Simulation summary

When orthorhombic YFeO3 [Pnma] is calculated with r2SCAN+U, the formation energy is -2.87 eV/atom.
We ran PBE0 on smithsonite (ZnCO3) [R-3c] and found that its lattice constant a is 4.656 Å and its lattice constant c is 15.099 Å. Experimentally, ZnCO3 (R-3c) has a = 4.653, c = 15.025 Å (calcite type (smithsonite), 299 K, X-ray diffraction).
When hcp thulium is calculated with PBE, the lattice constant a is 3.561 Å and the lattice constant c is 5.528 Å. When it is measured, a = 3.54, c = 5.55 Å (hcp, 298 K).
We ran PBE0 on spinel manganese thiochromite and found that its Debye temperature is 401 K.
When trigonal lithium hexafluorozirconate is calculated with optB86b-vdW (remark: without LO-TO splitting), the highest zone-center phonon frequency is 568 cm-1.
We ran r2SCAN+D3 on palladium cobaltate delafossite and found that its elastic constant C33 is 614 GPa, its elastic constant C44 is 60.1 GPa and its elastic constant C66 is 112 GPa.
When CsMnBr3 [P63/mmc] is calculated with HSE06+D3, the elastic constant C33 is 44.1 GPa, the elastic constant C44 is 3.3 GPa and the elastic constant C66 is 10.8 GPa. Experiment gives it a C33 of 39.3 GPa (single crystal, 298 K, ultrasonic phase comparison) and a C44 of 2.9 GPa (single crystal, 298 K, ultrasonic phase comparison).
We ran r2SCAN with independent particles and HSE06's gap, at 589 nm on calcium metavanadate (CaV2O6) [#12] (using the r²SCAN-relaxed structure) and found that its refractive index is 2.05 and its birefringence is 0.120.
We ran HSE06 on HfRh [#221] and found that its net magnetic moment is 0.00 μB/atom.
We ran PBEsol on Ca3WO6 [P21/c] and found that its formation energy is -2.89 eV/atom. When Ca3WO6 (P21/c) is measured, the formation enthalpy is -2930 kJ/mol (298 K, thermochemical tables).
When perovskite KZnF3 [Pm-3m] is calculated with PBE0, the volume is 13.5 Å³/atom. In experiments on it, the volume is 13.29 Å³/atom (diffraction).
When orthorhombic samarium aluminate is calculated with r2SCANh (remark: 4f levels left out), the calculated least direct gap is 6.04 eV.
We ran r2SCANh on rock-salt BaS [Fm-3m] and found that its calculated band gap is 3.15 eV. In the lab, it shows a band gap of 4.0 eV.
When LuIr2 [Fd-3m] is calculated with AM05, the volume is 17.0 Å³/atom. In experiments on it, the volume is 17.25 Å³/atom (diffraction).
We ran B3LYP on chalcopyrite cadmium silicon phosphide and found that its volume is 22.1 Å³/atom.
We ran optB86b-vdW on wolframite-type iron tungstate and found that its volume is 10.9 Å³/atom. In experiments on it, the volume is 11.31 Å³/atom (diffraction).